Calculated properties

compound	symmetry	case	theory	result	experimental value
Ba6S5Te	C2/m, No. 12	+4.5% shear strain between [001] and [010]	RS-DDH+SOC	theoretical smallest direct gap 3.280 eV	-
RbCsO	F-43m, No. 216	-	DD-PBE0	theoretical smallest direct gap 4.141 eV; median energy of the optical transitions 8.981 eV	-
Sb2O3	P21/c, No. 14	-	HSE06+D3(BJ)	theoretical smallest direct gap 3.569 eV	Sb2O3 (Pccn): optical gap = 3.32 eV (taking the transition as direct, at an unstated temperature, by diffuse reflectance, on a powder)
Al2BP3	P3m1, No. 156	-	EV93	theoretical smallest direct gap 1.458 eV	-
skippenite (Bi2Se2Te)	R-3m	-0.75% biaxial strain in the (0001) plane	DFT (LDA)	theoretical smallest direct gap 0.421 eV	unstrained Bi2Se2Te (alloy, R-3m): band gap = 0.25 eV (ARPES at 10-80 K)
Na2BeGeSe3S	P1, No. 1	+0.75% biaxial strain in the (001) plane	DD-RSH-CAM	theoretical smallest direct gap 3.814 eV	-
MgC2	C2/m, No. 12	-	DFT-HSE06	theoretical smallest direct gap 4.656 eV	-
ordered Ga0.75Al0.25Sb0.25As0.75	Pm, No. 6	-	HISS	theoretical smallest direct gap 1.226 eV	-
Mg3N2	P63/mmc, No. 194	+1% biaxial strain in the (0001) plane	optB88-vdW	theoretical smallest direct gap 1.223 eV	unstrained Mg3N2 (anti-bixbyite, Ia-3): band gap = 2.8 eV
GaAl2P3	C2221, No. 20	-	GW (G0W0@PBE)	theoretical smallest direct gap 2.121 eV	-
Cs2CaCd2Te4	C2/m, No. 12	-	DFT-r2SCAN	theoretical smallest direct gap 2.030 eV	-
monoclinic As2Se3	P21/c, No. 14	-3% uniaxial strain along [001]	HSE06+D3(BJ)	theoretical smallest direct gap 1.994 eV; energy relative to the unstrained cell 7.125 meV/atom; uniaxial stress, positive in tension -3.161 GPa	unstrained As2Se3 (phase not stated): smallest direct gap = 2.2 eV (single crystal, optical absorption and photoconduction)
SnSi2Ge3	Imm2	-	sX-LDA	theoretical smallest direct gap 0.730 eV	-
KYSeTe	R3m, No. 160	-	rev-vdW-DF2	theoretical smallest direct gap 2.157 eV	-
ordered Sc0.5In0.25Ga0.25N	Amm2, No. 38	-3.6% uniaxial strain along [100], other dimensions held	PBE0	theoretical smallest direct gap 3.783 eV	-
Tl2Ga2S3Te	P3m1	at 2 GPa	HISS	theoretical smallest direct gap 0.949 eV	-